Simulation summary

| Compound | Space group | Case | Theory | Remark | Result | observed |
|---|---|---|---|---|---|---|
| NdGaSb2 | I-42d | - | r²SCAN | 4f levels left out | computed band gap 0.00 eV | - |
| Cu2Ta4O11 | C2/c | compare: mixture | RPBE against the same mixture relaxed again | - | energy above the competing-phase mixture (RPBE) 37 meV atom⁻¹ | - |
| Ag11CrV12F72 | C2/m | - | r²SCAN | the magnetic order is undecided | max. atomic moment 2.38 μ_B; μ_0M_s 0.04 T | - |
| strontium orthotitanate | Pbam | - | HSE | - | V/N 13.7 Å3/atom | Sr2TiO4 (I4/mmm): volume = 13.58 Å³/atom (diffraction) |
| Mn5Ge | Amm2 | - | r²SCAN | - | max. atomic moment 3.74 μ_B; μ_0M_s 0.00 T; abs((N_↑ − N_↓)/(N_↑ + N_↓)) at EF 0.00 %; energy of the lowest non-ferromagnetic order relative to the ferromagnetic state -119 meV per magnetic atom | - |
| UNiIr2 | P4/mmm | - | r²SCAN | - | volumetric mass density 18.13 g/cm³; ΔE vs. competing phases 6 meV atom⁻¹; atomisation energy per atom 6.63 eV/atom; DOS(EF) 1.17 per eV per atom | - |
| Ru2Ir (0 1 0) | Cmcm | - | r²SCAN | - | work function 5.35 eV | - |
| LuRuB2 (2 0 1) | Pnma | - | GGA-PBEsol | - | surface formation energy 2.61 J/m^2 | - |